Computed values

MS2 run on Ni4GeSi3 in R3, Fe substituting for Ni (next to 1 Ge, 6 Ni and 6 Si), 25% Fe finished: average DOS within approximately ±0.4 eV of the Fermi level = 0.366 states/eV per atom
LDA run on InNbSe2Te2 in P2/m, tellurium-site iodine, with 25% iodine finished: average DOS within approximately ±0.4 eV of the Fermi level = 0.462 states/eV per atom
r²SCAN run on trirutile Fe2TeO6 (remark: not the ground state) finished: average DOS within approximately ±0.4 eV of the Fermi level = 0.286 states/eV per atom, spin polarization P close to the Fermi level = 23.13 %, largest atomic spin magnetic moment = 3.616 Bohr magnetons; vs measured: ordered moment = 4.19 μB (powder, for Fe, 4.2 K, neutron diffraction)
SCAN run on TaNbN2 in Pmm2, C substituting for N (next to 4 Nb and 2 Ta), 25% C finished: average DOS within approximately ±0.4 eV of the Fermi level = 0.325 states/eV per atom